| crystal | symmetry | case | theory | remark | result | lab value |
|---|---|---|---|---|---|---|
| 3R-CuRhO<sub>2</sub> | - | Pd incorporated on the Rh sublattice, 1 in 7 | LDA+U | doubtful: the moment doesn't fit the electron count, so bands are partly filled on this k-mesh | net spin magnetic moment per cell 0.562 μ_B; highest spin moment of any atom 0.276 μ_B | - |
| TaWS3Se | P3m1 | neutral W vacancy, 24-atom cell, from the pure elements | r2SCAN | doubtful: it includes the strain energy of another functional's geometry | E<sub>form</sub> 5.26 eV | - |
| ordered Sn<sub>0.25</sub>Si<sub>0.75</sub>S<sub>2</sub> | C2, No. 5 | - | r2SCAN | doubtful: it includes the strain energy of another functional's geometry | E<sub>form</sub> -0.67 eV per atom | - |
| Cd3ZnSe4 | P3m1 | (11-20) surface, 8.4 Å film | LDA | doubtful: it includes the strain energy of another functional's geometry | γ<sub>surf</sub> 0.37 J/m² | - |
| RbAuCl<sub>3</sub> | C2/m, No. 12 | - | r2SCAN | - | effective mass of electrons 0.35 m0 | - |
| GeSb<sub>2</sub>Se<sub>2</sub>Te<sub>2</sub> | R3m, No. 160 | isolated sheet, 1 layer | TPSS | - | theoretical smallest direct gap 0.352 eV | - |
| (100) Nb<sub>4</sub>CN<sub>2</sub> surface | I4/mmm, No. 139 | 6.6 Å film | r2SCAN | - | density of states within about 0.2 eV of the Fermi energy 0.542 states/eV per atom | - |
| diamond cubic Si | Fd-3m | - | LDA | - | bulk modulus 97 GPa | bulk modulus = 99 GPa (experimental reference value) |
| YSc<sub>3</sub>InN<sub>5</sub> | Cm, No. 8 | neutral Sc vacancy (site 2 of 3), 30-atom cell, from the pure elements | PBEsol | - | E<sub>form</sub> 9.43 eV | - |
| PbCdSeTe | R3m, No. 160 | - | rev-vdW-DF2 | - | V/N 29.4 Å³ per atom | - |
| rhombohedral AuCrS2 | R-3m | - | r2SCAN | - | highest spin moment of any atom 3.028 μ_B | - |
| NiSnSb<sub>2</sub> | R3m, No. 160 | - | PBE | - | elastic stiffness coefficient c<sub>13</sub> 38.31 GPa; elastic stiffness coefficient c<sub>33</sub> 69.37 GPa; elastic stiffness coefficient c<sub>44</sub> 4.82 GPa; Poisson's ratio (Voigt–Reuss–Hill average) 0.426; v<sub>L</sub> (polycrystal) 3.213 km/s; S-wave velocity of the polycrystalline material 1.155 km/s | - |
| (110) ordered Ga<sub>0.5</sub>Al<sub>0.5</sub>As surface | Pmn2<sub>1</sub>, No. 31 | 10.8 Å film | PBEsol | - | average nearest-neighbor distance ⟨d<sub>NN</sub>⟩ 2.479 Å; height difference between the highest and lowest nuclei in the film 9.696 Å; min. internuclear distance 2.422 Å | - |
| Sn4S7Se | R3m | As substituting for S (site 2 of 3), 1 in 14 | TPSS | doubtful: it includes the strain energy of another functional's geometry | substitutional energy 1.88 eV | - |
| PdSi | P4/nmm, No. 129 | - | SCAN | - | density of states within about 0.2 eV of the Fermi energy 0.235 states/eV per atom; average electron speed at the Fermi level 7.423 10⁵ m/s | - |
| tetragonal WO<sub>3</sub> | P4/ncc, No. 130 | - | PBEsol | - | V/N 13.6 Å³ per atom | volume = 13.74 Å³/atom (diffraction) |